First-principles data

- orthorhombic caesium metaarsenite (P2_12_12_1): HSE theoretical Eg (direct) 4.72 eV
- tetragonal manganese selenogallate (I-4): HSE theoretical Eg (direct) 2.76 eV [experiment: band gap 2.67 eV (defective chalcopyrite, single crystal, 0 K, temperature-dependent optical absorption)]
- orthorhombic Rb2NaAlBi2 (Ibam): HSE theoretical Eg (direct) 1.06 eV
- GeI2 (P63mc): HSE theoretical Eg (direct) 2.62 eV [experiment: GeI2 (P-3m1): band gap 2.59 eV (optical measurement)]
- hexagonal sodium tin tribromide (P6_3): r²SCAN+rVV10 theoretical Eg (direct) 2.76 eV
- trigonal thallous molybdate: HSE theoretical Eg (direct) 4.05 eV
- pyrochlore Sm2Hf2O7: HSE (remark: 4f levels left out) theoretical Eg (direct) 5.22 eV
- tetragonal double perovskite barium yttrium tantalate: HSE theoretical Eg (direct) 5.08 eV [experiment: Ba2YTaO6 (Fm-3m): band gap 4.6 eV (powder, diffuse reflectance)]
- LiTlCdO3 (Imm2): HSE theoretical Eg (direct) 1.60 eV
- AlRhV2O8 (Cm): HSE theoretical Eg (direct) 2.29 eV
- orthorhombic BaI2·H2O (Pnma): HSE theoretical Eg (direct) 4.66 eV, theoretical E_gap with SO coupling 4.32 eV
- orthorhombic ZnZrNI3 (Pmmn): HSE theoretical Eg (direct) 1.76 eV, theoretical E_gap with SO coupling 1.55 eV
- hexagonal Tl6ZnS4 (P6_3mc): HSE theoretical Eg (direct) 1.05 eV, theoretical E_gap with SO coupling 0.93 eV
- ZnWO4 (P2/c): HSE theoretical Eg (direct) 4.56 eV, theoretical density 7.85 g cm⁻³ [experiment: density 7.872 g/cm³ (sanmartinite (wolframite type), 298 K, X-ray density, X-ray diffraction)]
- orthorhombic In2SiS4 (I222): HSE theoretical Eg (direct) 2.79 eV
- CsInF4 (P4/mbm): HSE theoretical Eg (direct) 7.17 eV
- monoclinic PbSn2GeS4 (Cm): r²SCAN theoretical Eg (direct) 0.99 eV
- tetragonal BaLa2S4 (I-42d): HSE theoretical Eg (direct) 3.05 eV
- CuFeS2 (P-4m2): HSE theoretical Eg (direct) 1.64 eV [experiment: CuFeS2 (I-42d): smallest direct gap 0.76 eV (film, spectroscopic ellipsometry)]
- monoclinic caustic potash (P2_1/c): HSE theoretical Eg (direct) 5.62 eV
- orthorhombic Nb2Pd3S8 (Pbam): HSE theoretical Eg (direct) 1.37 eV
- orthorhombic ScB3O6 (Ibam): r²SCAN+rVV10 theoretical Eg (direct) 4.33 eV
- trigonal zinc perrhenate (P-3m1): HSE theoretical Eg (direct) 5.71 eV
- rhombohedral SrCdGe2O6 (R3): HSE theoretical Eg (direct) 3.97 eV